{"formula": "alpha-V2O5", "sg": "Pmmn", "case": "[010] axis strained uniaxially by +3%", "xc": "hybrid DFT (HSE06)", "remark": "doubtful: it relaxed to a cell whose proportions differ from the given one's by over 8%", "atomic volume [A^3/atom]": 13.6, "lab value": "unstrained V2O5 (Pmmn): volume 12.80 Å³/atom (292 K, diffraction)"}
{"formula": "TaRuBi", "sg": "F-43m", "xc": "PET-OMat-S (machine-learned potential)", "atomic volume [A^3/atom]": 21.0}
{"formula": "TaIrNiZn", "sg": "I-4m2", "xc": "DFT (LDA)", "atomic volume [A^3/atom]": 13.5}
{"formula": "BaIn2AgZn", "sg": "I4mm", "xc": "DFT-PBEsol", "atomic volume [A^3/atom]": 25.1}
{"formula": "Ga2NAs", "sg": "P3m1", "case": "(0001)-plane biaxial strain: -1%", "xc": "hybrid DFT (HSE06)", "atomic volume [A^3/atom]": 16.5}
{"formula": "ordered ZnS0.5Se0.5", "sg": "R3m", "case": "(0001)-plane biaxial strain: +2%", "xc": "DFT (r2SCAN)", "atomic volume [A^3/atom]": 21.7}
{"formula": "TiTeS", "sg": "Cm", "xc": "HSE06+D3(BJ)", "atomic volume [A^3/atom]": 22.1}
{"formula": "Y2PtCd", "sg": "Fm-3m", "xc": "DFT-PBEsol", "atomic volume [A^3/atom]": 22.4}
{"formula": "La2CP3", "sg": "Imm2", "xc": "MS0", "atomic volume [A^3/atom]": 20.9}
{"formula": "HfNi2Ga", "sg": "Fm-3m", "xc": "DFT (LDA)", "atomic volume [A^3/atom]": 13.1, "lab value": "volume 13.81 Å³/atom (diffraction)"}
{"formula": "Cd2Mg3S2Te3", "sg": "R3m", "xc": "DFT-PBEsol", "atomic volume [A^3/atom]": 29.4}
{"formula": "K3TaS4", "sg": "I-43m", "xc": "DFT (LDA)", "atomic volume [A^3/atom]": 26.2, "lab value": "K3TaS4 (Pnma): volume 29.71 Å³/atom (293 K, diffraction)"}
{"formula": "rhombohedral As2Te3", "case": "(0001)-plane biaxial strain: -0.8%", "xc": "DFT (LDA)", "atomic volume [A^3/atom]": 26.4, "lab value": "unstrained As2Te3 (C2/m): volume 28.35 Å³/atom (300 K, diffraction)"}
{"formula": "YSc2S3", "sg": "P-3m1", "xc": "DFT-PBEsol", "atomic volume [A^3/atom]": 18.1}
{"formula": "post-perovskite MgGeO3", "sg": "Cmcm", "case": "(100)-plane biaxial strain: +0.5%", "xc": "rigid-ion Morse (force field)", "atomic volume [A^3/atom]": 9.5, "lab value": "unstrained MgGeO3 (C2/c): volume 10.88 Å³/atom (293 K, diffraction)"}
{"formula": "ScWF6", "sg": "Fm-3m", "xc": "vdW-DF-cx", "atomic volume [A^3/atom]": 16.7}